DFT results

formula, symmetry, observed, theory, remark, result
As5Ga4In, "I-4, No. 82", -, PET-MAD-S 1.6+D3(BJ) (machine-learned potential), -, Voigt–Reuss–Hill shear modulus 37.43 GPa; aggregate Young's modulus Y (VRH) 93.70 GPa; elastic tensor component C11 105.0 GPa; elastic tensor component C12 37.22 GPa; elastic tensor component C13 46.27 GPa; elastic tensor component C33 96.75 GPa
In3Ga3Al2As8, Pm, -, PET-OMat-S (machine-learned potential), -, "Voigt–Reuss–Hill shear modulus 32.14 GPa; aggregate Young's modulus Y (VRH) 80.95 GPa; highest Γ-point phonon frequency of the simulation cell 344.2 cm-1; energy of mixing ΔE_mix (reference states: Ga3AlAs4 and In3AlAs4, both in space group Pm) 6.720 meV atom⁻¹"
GaMgO4Sc, "R3m, No. 160", -, MACE-MPA-0 (machine-learned potential), -, Voigt–Reuss–Hill shear modulus 63.46 GPa; aggregate Young's modulus Y (VRH) 167.3 GPa; elastic tensor component C11 241.7 GPa; elastic tensor component C12 124.1 GPa; elastic tensor component C13 104.9 GPa; elastic tensor component C33 229.8 GPa
Mg3Cd2Be2ZnS8, P2, -, PET-OMat-S (machine-learned potential), -, "Voigt–Reuss–Hill shear modulus 26.34 GPa; aggregate Young's modulus Y (VRH) 69.37 GPa; highest Γ-point phonon frequency of the simulation cell 500.2 cm-1; energy of mixing ΔE_mix (reference states: Mg3Cd2Zn3S8 and Mg3Cd2Be3S8, both in space group Cmm2) -7.610 meV atom⁻¹; isotropic Poisson ratio (VRH) 0.317; isotropic aggregate V_P 5.577 km s⁻¹"
AlAs3B4Sb2, "Imm2, No. 44", -, PET-OMAD-S (machine-learned potential), -, "Voigt–Reuss–Hill shear modulus 71.34 GPa; aggregate Young's modulus Y (VRH) 173.0 GPa; highest Γ-point phonon frequency of the simulation cell 623.6 cm-1; energy of mixing ΔE_mix (reference states: B4AlSb5 and B4AlAs5, both in space group Cm) 49.17 meV atom⁻¹; isotropic Poisson ratio (VRH) 0.212; H_V (empirical estimate) 10.77 GPa"
GaSc2InO6, R3, -, MACE-MPA-0 (machine-learned potential), -, Voigt–Reuss–Hill shear modulus 72.60 GPa; aggregate Young's modulus Y (VRH) 190.2 GPa; elastic tensor component C11 281.7 GPa; elastic tensor component C12 138.5 GPa; elastic tensor component C13 104.0 GPa; elastic tensor component C33 249.8 GPa
AgPb, "Pm-3m, No. 221", -, EAM (force field), -, Voigt–Reuss–Hill shear modulus 10.60 GPa; aggregate Young's modulus Y (VRH) 30.20 GPa; elastic tensor component C11 69.56 GPa; elastic tensor component C12 66.03 GPa; elastic tensor component C44 27.45 GPa; isotropic Poisson ratio (VRH) 0.425
TiIrO4, P21/c, -, MACE-MPA-0 (machine-learned potential), -, Voigt–Reuss–Hill shear modulus 98.50 GPa; aggregate Young's modulus Y (VRH) 260.9 GPa
face-centered cubic strontium, -, "shear modulus 6.03 GPa, Young's modulus 16 GPa (fcc), C11 14.7 GPa (single crystal, 298 K), C12 12.04 GPa (from measured phonon spectra), C44 9.9 GPa (from measured phonon spectra), Poisson's ratio 0.28 (fcc, polycrystal)", SevenNet-l3i5 (machine-learned potential), -, Voigt–Reuss–Hill shear modulus 6.76 GPa; aggregate Young's modulus Y (VRH) 16.56 GPa; elastic tensor component C11 14.24 GPa; elastic tensor component C12 7.95 GPa; elastic tensor component C44 11.21 GPa; isotropic Poisson ratio (VRH) 0.225
P2TaV, "Imm2, No. 44", -, PET-OMat-S (machine-learned potential), -, Voigt–Reuss–Hill shear modulus 107.4 GPa; aggregate Young's modulus Y (VRH) 268.1 GPa
AlGa2InSb4, "Cm, No. 8", -, DFT (PBE), doubtful, Voigt–Reuss–Hill shear modulus 24.17 GPa; aggregate Young's modulus Y (VRH) 61.12 GPa; isotropic Poisson ratio (VRH) 0.264; H_V (empirical estimate) 3.649 GPa; isotropic aggregate V_P 3.867 km s⁻¹; polycrystalline transverse sound velocity 2.189 km s⁻¹
AlIrRuTi, "P4mm, No. 99", -, PET-MAD-S 1.6 (machine-learned potential), -, Voigt–Reuss–Hill shear modulus 114.8 GPa; aggregate Young's modulus Y (VRH) 289.1 GPa; elastic tensor component C11 366.9 GPa; elastic tensor component C12 138.1 GPa; elastic tensor component C13 97.75 GPa; elastic tensor component C33 398.1 GPa